First-principles data

MgCN<sub>2</sub> (No. 166) (uniaxial strain ε = -3% along [0001]) was studied in GGA-PBEsol, where its cell volume per atom equals 11 Å3/atom.

Within PET-OMAD-S (machine-learned potential), RbNa<sub>2</sub>Tl<sub>3</sub>I<sub>6</sub> (No. 12) is found to have a bulk elastic modulus of 15 GPa.

InGa3PSb3 (Amm2) was studied in PBE0 (remark: doubtful), where its absorption index k at 589 nm equals 0.258.

Sc<sub>5</sub>Pt<sub>4</sub>Ga (No. 123) was studied in PET-OMat-S (machine-learned potential), where its C<sub>44</sub> equals 53.66 GPa, its Poisson's ratio (Hill) equals 0.344, its polycrystalline longitudinal sound velocity equals 4.197 km/s, its polycrystalline transverse sound velocity equals 2.045 km/s and its elastic Debye temperature θ<sub>D</sub> equals 259.7 K.

Within PET-OMat-S (machine-learned potential), V<sub>7</sub>Ir (No. 139) is found to have a modulus of rigidity (Hill average) of 66.38 GPa, an E<sub>Hill</sub> of 179.6 GPa, a C<sub>11</sub> of 285.7 GPa, a C<sub>12</sub> of 186.0 GPa, a C<sub>13</sub> of 139.6 GPa and a C<sub>33</sub> of 328.7 GPa.

TiFeCo4 (F-43m) was studied in PET-OMat-S (machine-learned potential), where its cell volume per atom equals 12 Å3/atom.

Within r²SCAN-L, Hf4Zr4Mo3WIr4 (P-43m) (-1.5% biaxial strain in the (001) plane) is found to have a D(E) averaged from about 0.4 eV below to about 0.4 eV above E<sub>F</sub> of 0.775 states/eV per atom.

TaRhCu<sub>2</sub>Ni<sub>2</sub> (No. 44) was studied in MVS, where its D(E) averaged from about 0.2 eV below to about 0.2 eV above E<sub>F</sub> equals 0.636 states/eV per atom.

Experiment gives Cu3AsS4 (Pmn21) a band gap of 1.24 eV. Cu<sub>3</sub>AsS<sub>4</sub> (No. 25) was studied in HSE, where its calculated energy band gap equals 0.0 eV.

Within r²SCAN, IrCo4Ag (P3m1) is found to have a polycrystalline transverse sound velocity of 2.297 km/s and an elastic Debye temperature θ<sub>D</sub> of 330.7 K.

CsAuHgSe<sub>2</sub> (No. 67) was studied in MACE-MPA-0 (machine-learned potential), where its modulus of rigidity (Hill average) equals 3.47 GPa, its E<sub>Hill</sub> equals 9.62 GPa, its Poisson's ratio (Hill) equals 0.388, its polycrystalline longitudinal sound velocity equals 1.698 km/s, its polycrystalline transverse sound velocity equals 0.726 km/s and its elastic Debye temperature θ<sub>D</sub> equals 74.84 K.

Within HSE06+D3, CO<sub>2</sub> (No. 136) (under 2 GPa pressure) is found to have a lowest zone-centre optic mode frequency (negative when imaginary) of 114.9 1/cm.

HfPd2Se6 (C2/m) (-2% biaxial strain in the (010) plane) was studied in rev-vdW-DF2, where its calculated energy band gap equals 0.0 eV.

HgMn<sub>3</sub>Se<sub>3</sub>Te (No. 156) (non-spin-polarized) was studied in PBEsol+U (remark: doubtful: it includes the strain energy of another functional's geometry), where its E − E<sub>FM</sub> (FM-initialized reference) equals 4190 meV per Mn atom.

Within GGA-PBEsol, Ta<sub>2</sub>Ag<sub>2</sub>C (No. 166) (remark: without LO-TO splitting) is found to have a highest optical phonon frequency at Γ of 698 1/cm.

Within SCAN, Ru<sub>3</sub>Pt<sub>5</sub> (No. 65) (remark: doubtful: it includes the strain energy of another functional's geometry) is found to have a formation energy per atom of 0.0 eV atom⁻¹.